Simulation summary

lead zirconate in #38 by HSE06@PBE => computed bandgap energy 3.67 eV
K3NbO8 in #121 by GGA-PBEsol => electron effective mass 2.14 mₑ
W3ZrO8 in #10 by WC => computed bandgap energy 0.00 eV
SnZnO2 in P21/m by PBEsol+D3(BJ) => electron effective mass 0.39 mₑ
Cd4HgSe5 in I-4m2, +3% biaxial strain in the (100) plane, other dimensions held by GGA-PBEsol => total energy per atom referenced to zero strain 16.26 meV/atom, mean biaxial stress (tension positive) 3.050 GPa
GaGeSbSe4 in #119 by MACE-MPA-0 (machine-learned potential) => lowest optical phonon frequency at Γ (imaginary shown as negative) -77.06 cm^-1
Zn4SSe2Te in #25, +1% [100] uniaxial strain by GGA-PBEsol => lattice parameter a 4.061 Å, cell length b 4.020 Å, cell parameter along the c axis 11.21 Å, calculated density 5.257 g/cm³, mean nearest-neighbour (NN) spacing 2.434 Å, shortest Zn–neighbor distance in the first coordination shell 2.367 Å
alpha-lead dioxide, under biaxial strain of +1% in the (100) plane by GGA-PBEsol => atomic volume 13.8 Å³ per atom; vs expt.: unstrained PbO2 (Pbcn): volume 13.49 Å³/atom (diffraction)